DFT results

At the AM05 level, WMoSb2 in P-6m2 shows a near-Fermi-level density of states (DOS, window half-width ≈ 0.2 eV) of 0.531 states/eV per atom and a ⟨v_F⟩ of 4.877 10⁵ m/s.

At the PBEsol level, a neutral Te-on-Se antisite (site 2 of 2) in Cd4SSe2Te in Pm (under -1% of biaxial strain in the (001) plane (on the ordered crystal's own axes), 32-atom cell) shows an average outward displacement of the defect's nearest neighbors of 0.132 Å and a maximum host-atom displacement Δr_max of 0.147 Å.

At the r2SCAN level, ordered Al0.5In1.5CO in P3m1, trigonal (remark: doubtful: it includes the strain energy of another functional's geometry) shows an enthalpy of mixing ΔH_mix from the P3m1 end members In2CO and Al2CO of 148.1 meV/atom.

When Ti2N (I41/amd) is measured, the volume is 12.58 Å³/atom (diffraction). At the PBE level, δ′-Ti2N in I41/amd shows a cell volume per atom of 12.8 Å3/atom.

At the PBEsol level, the (010) surface of CoAg2Cu in C2/m (6.7 Å film) shows a near-Fermi-level density of states (DOS, window half-width ≈ 0.2 eV) of 0.831 states/eV per atom, a spin polarisation near the Fermi level of -67.93 % and a maximum spin magnetic moment on a single atom of 1.751 μB.

At the PET-OMAD-S (machine-learned potential) level, S substituting for P in BaIr2P2 in I4/mmm (1 in 10) shows an energy of substitution of 0.80 eV.

According to WC, a neutral H interstitial in AlB2-type TaB2 in P6/mmm (under +0.75% of biaxial strain in the (0001) plane, 24-atom cell, B-rich) (remark: doubtful: it includes the strain energy of another functional's geometry) has a ΔE_f of 2.30 eV.

According to GFN1-xTB (tight binding), ordered In0.8Al0.2P0.6As0.4 in Cm, monoclinic has a cell volume per atom of 25.6 Å3/atom.